DFT results

compound  symmetry  method  remark  E_form [eV/atom]  measured
hexagonal Ni2Cu7  P-62m  r²SCAN+rVV10  doubtful: it includes the strain energy of another functional's geometry  0.08  -
tetragonal Hg5SeTe4  I-4  MS1  doubtful: it includes the strain energy of another functional's geometry  -0.23  -
rhombohedral Pd2CuSn4  R-3m  HSE06  doubtful: it includes the strain energy of another functional's geometry  -0.37  -
cubic TaRhCu4  F-43m  PET-OMAD-S (machine-learned potential)  -  -0.15  -
InAuNiSn  C2/m  SOGGA  doubtful: it includes the strain energy of another functional's geometry  -0.24  -
triclinic Na3LiWO5  P-1  r²SCAN+D3(BJ)  -  -2.28  -
hexagonal YTiPt  P-62m  rev-vdW-DF2  doubtful: it includes the strain energy of another functional's geometry  -0.84  -
trigonal Ta2W4CN5  P3m1  PBEsol  -  -0.65  -
cubic Cu3AsSe4  P-43m  SevenNet-0 (machine-learned potential)  -  -0.15  Cu3AsSe4 (I-42m): formation enthalpy -146.3 kJ/mol (powder, 298 K, EMF)
trigonal In2AlNAs2  P3m1  r²SCAN+D3(BJ)-ATM  -  -0.19  -
tetragonal Sr4Ag  I4/m  PET-OMat-S (machine-learned potential)  -  -0.10  -
tetragonal Ta2Ni3  P4/nmm  r²SCAN+rVV10  -  -0.28  -
BaMg5Pt2  Immm  r²SCAN+SOC  doubtful: it includes the strain energy of another functional's geometry  -0.59  -
MgLaInSiO6  I-4  MACE-MPA-0 (machine-learned potential)  -  -2.68  -
HfWTi2O8  Cmmm  MS-B86bl  doubtful: it includes the strain energy of another functional's geometry  -2.67  -
monoclinic Si4CSn2Ge  Cm  r²SCAN  -  0.45  -